First-principles data

Task: estimate the DFT (PBEsol) result for aluminum antimonide (space group Pmmn) ((100) plane strained biaxially by +0.8%) (remark: without LO-TO splitting).
Answer: highest optical phonon frequency at Γ 213 1/cm
When unstrained AlSb (F-43m) is measured, the highest zone-centre phonon is 319 cm⁻¹ (infrared reststrahlen reflectivity).

Q: What does DFT (PBEsol) give for LuCo4P2 (space group P42/mnm)?
A: The calculated density is 9.471 g/cm3, the average distance from each atom to its closest neighbor is 2.304 angstrom, the unit-cell parameter a is 6.910 angstrom, the cell length c is 3.471 angstrom and the mean bond length between the Co site and its 9 nearest neighbours is 2.408 angstrom.

Q: What does DFT (r2SCAN) give for LaHo3N4 (space group Pm-3m)?
A: The maximum spin magnetic moment on a single atom is 3.947 μB.

Q: What does BLYP give for MoSeTe (space group Imm2) (Imm2 order with 55% unlike pairs) (remark: doubtful: it includes the strain energy of another functional's geometry)?
A: The ΔE vs. C2/m order is -0.235 meV per atom.

Task: estimate the DFT (PBE) result for zincblende SiGe (space group F-43m).
Answer: modulus of rigidity (Hill average) 55.30 GPa, Hill Young's modulus EH 133.0 GPa, C11 130.3 GPa, C12 46.77 GPa and C44 66.71 GPa

Task: estimate the WC result for fct iron platinum.
Answer: magnetic moment 1.66 Bohr magnetons per atom
In experiments on it, the net moment is 1.7 μB/atom.

Q: What does PET-OMAD-S (machine-learned potential) give for YSc2N3 (space group Immm)?
A: The modulus of rigidity (Hill average) is 141.0 GPa, the Hill Young's modulus EH is 338.3 GPa, the Poisson's ratio from the Hill-averaged bulk and shear moduli is 0.200, the aggregate compressional wave velocity VP is 8.666 km s⁻¹, the polycrystalline transverse sound velocity is 5.308 km s⁻¹ and the ΘD (elastic) is 757.5 K.

Task: estimate the DFT (PBE) result for Hf2NiCu (space group Amm2) (+1% biaxial strain in the (001) plane).
Answer: D(E) averaged from about 0.2 eV below to about 0.2 eV above EF 0.973 states/eV per atom, mean carrier speed at the Fermi energy 2.251 10⁵ m/s, strain energy 2.022 meV per atom and average in-plane stress (σxx + σyy)/2 (tensile > 0) 1.836 GPa

Q: What does PBE0@PBE give for marcasite-type ruthenium ditelluride (space group Pnnm)?
A: The calculated band gap Eg is 1.64 eV.
Experimentally, RuTe2 (phase not stated) has a band gap of 0.25 eV.

Q: What does LAK give for a sheet of InSbSTe2 (remark: doubtful)?
A: The electron affinity (EA) is 5.02 eV.

Task: estimate the DFT-LDA result for InGa3Al2N6 (space group P3m1).
Answer: mh* (harmonic average over directions) 0.630 m₀

Task: estimate the DFT-LDA result for SrFe2ZrO6 (space group P4/mmm).
Answer: magnetic moment 0.38 Bohr magnetons per atom

Task: estimate the DFT (r2SCAN) result for Zr3Sc (space group Pm-3m) (applied [110]–[001] shear of +3.38%).
Answer: density of states at the Fermi energy 1.536 states/eV per atom, strain energy 3.178 meV per atom and shearing stress (τ) 1.501 GPa

Q: What does DFT-LDA give for Cd2PI (space group P3m1) (-1.6% biaxial strain in the (0001) plane)?
A: The frequency of the lowest Γ-point optical mode (negative values denote imaginary frequencies) is 27.41 1/cm.

Task: estimate the PET-OMat-S (machine-learned potential) result for Co2Al3 (space group R-3m) (remark: without LO-TO splitting).
Answer: highest optical phonon frequency at Γ 362 1/cm

Task: estimate the DFT (PBE) result for MnCoO2 (space group I41/amd).
Answer: ΔEf -0.86 eV atom⁻¹

Q: What does SevenNet-0+D3(BJ) (machine-learned potential) give for In2AlGaP3As (space group Pmm2) (at 1 GPa)?
A: The volume is 23.0 Å³ per atom.

Task: estimate the DFT (PBE) result for InScAl2O6 (space group P21/c) (-1% biaxial strain in the (001) plane).
Answer: volume 11.1 Å³ per atom

Task: estimate the DFT (r2SCAN) result for Pb2ZrTiO6 (space group P4mm).
Answer: calculated density 7.832 g/cm3, average distance from each atom to its closest neighbor 2.043 angstrom, unit-cell parameter a 5.658 angstrom, cell length c 4.301 angstrom and shortest Pb nearest-neighbor distance 2.526 angstrom

Q: What does MACE-MPA-0 (machine-learned potential) give for La2AuPb3Si3 (space group Amm2) (at 1 GPa)?
A: The volume is 26.4 Å³ per atom.

Task: estimate the DFT-LDA result for In3AlO6 (space group Cm) (same cell size and shape as Ga3AlO6).
Answer: mh* (harmonic average over directions) 1.601 m₀

Q: What does GW (G0W0 from PBE) give for t-hafnia ((001) biaxial strain, ε∥ = -3%, ε⊥ = 0)?
A: The calculated band gap Eg is 6.23 eV.
Experiment gives unstrained HfO2 (phase not stated) a band gap of 6.0 eV.

Task: estimate the DFT (PBE) result for HfTiZr2O8 (space group P-42m) (-1.5% uniaxial strain parallel to [001]).
Answer: strain energy 2.520 meV per atom and σ_uniaxial (tensile > 0) -4.663 GPa

Task: estimate the DFT (r2SCAN) result for Hf3Ti2Ga3 (space group P63/mcm) ((0001) plane strained biaxially by +1.6%).
Answer: calculated band gap Eg 0.00 eV

Task: estimate the PBE+D3(BJ) result for V2W2Se7Te (space group P3m1).
Answer: calculated density 7.930 g/cm3, average distance from each atom to its closest neighbor 2.526 angstrom, unit-cell parameter a 3.315 angstrom, cell length c 25.30 angstrom and mean bond length between the V site and its 6 nearest neighbours 2.486 angstrom

Task: estimate the DFT (PBE) result for 4H-germanium (space group P63/mmc) (at p = 6 GPa).
Answer: volume 22.0 Å³ per atom
In the lab, Ge (Fd-3m) at ambient pressure shows a volume of 22.64 Å³/atom (298 K, diffraction).

Task: estimate the DFT (r2SCAN) result for BaSnS2 (space group P21/c).
Answer: volume 29.7 Å³ per atom
Experiment gives BaSnS2 (P21/c) a volume of 28.57 Å³/atom (diffraction).

Task: estimate the DFT (PBEsol) result for Ge2Pb9C (space group P3m1).
Answer: D(E) averaged from about 0.4 eV below to about 0.4 eV above EF 0.367 states/eV per atom

Q: What does DFT (PBE) give for cubic germanium monoselenide?
A: The ΔEf is -0.21 eV atom⁻¹.
In experiments on GeSe (Pnma), the formation enthalpy is -50.3 kJ/mol (298.15 K).

Q: What does MACE-MPA-0 (machine-learned potential) give for Pb2BiVO6 (space group P4/mmm) (remark: not the ground state)?
A: The volume is 14.8 Å³ per atom.
In the lab, Pb2BiVO6 (Pc) shows a volume of 16.36 Å³/atom (diffraction).

Q: What does DFT (PBE) give for FeCo2PtAl8 (space group P4/mmm) (at p = 4 GPa)?
A: The volume is 15.4 Å³ per atom.

Q: What does PET-MAD-S 1.6 (machine-learned potential) give for magnesium sulphide (space group P63mc) ((0001) plane strained biaxially by +1.5%)?
A: The strain energy is 3.334 meV per atom and the average in-plane stress (σxx + σyy)/2 (tensile > 0) is 1.548 GPa.